According to DFT-PBEsol, InGaNAs (space group P3m1) (+2.4% biaxial strain in (0001), no Poisson relaxation) has a nearest-neighbor distance averaged over all atoms of 2.272 Å, a d_min(In–first shell) of 2.178 Å and a distance from In to its farthest first-shell neighbor of 2.178 Å.
According to revPBE, Al2SiO5 (space group Cmcm) has a calculated E_gap of 5.79 eV. When Al2SiO5 (Pnma) is measured, the band gap is 9.1 eV (single crystal, XPS valence edge plus core-level electron energy loss onset).